First-principles data

We ran HSE06 on trigonal Cr5Te8 [P-3m1] and found that its calculated E_gap is 0.00 eV. We ran HSE06 on monoclinic Na2YSbTe4 [P2/m] and found that its calculated E_gap is 1.41 eV. When monoclinic CrOF [P2_1/c] is calculated with r2SCAN+U, the calculated E_gap is 2.44 eV. We ran HSE06 on AgIn3Sn [Fmmm] and found that its calculated E_gap is 0.00 eV. When orthorhombic Bi3SbO7 [C222_1] is calculated with HSE06, the calculated E_gap is 3.09 eV. As measured, Bi3SbO7 (P-1) has a band gap of 2.71 eV (powder, UV-vis diffuse reflectance). We ran HSE06 on monoclinic Rb3PaU2Se6 [C2/m] and found that its calculated E_gap is 0.00 eV. We ran HSE06 on Rb4CrSe4 [P42/nmc] and found that its calculated E_gap is 1.88 eV. We ran HSE06 on BaCaAs2O7 [P-1] and found that its calculated E_gap is 5.77 eV. When monoclinic Ca3YMn4O12 [Pm] is calculated with r2SCAN+U, the calculated E_gap is 0.00 eV. We ran HSE06 on C8H8CuN6O4 [P21/c] and found that its calculated E_gap is 2.50 eV. We ran r2SCAN on tetragonal Y4Fe3In16 [P4/mmm] and found that its calculated E_gap is 0.00 eV. We ran HSE06 on trigonal KCaTbBr6 [P-31c] (remark: 4f levels left out) and found that its calculated E_gap is 5.69 eV. When triclinic C4H12Cl3N4O2Rh [P-1] is calculated with r2SCAN+rVV10, the calculated E_gap is 2.85 eV. When tetragonal Sc2Mg3AgAu2 [P-4m2] is calculated with r2SCAN, the calculated E_gap is 0.00 eV. We ran HSE06 on triclinic Li2MgW2O8 [P-1] and found that its calculated E_gap is 5.16 eV. We ran HSE06 on Ruddlesden-Popper Sr2MnO4 and found that its calculated E_gap is 2.36 eV.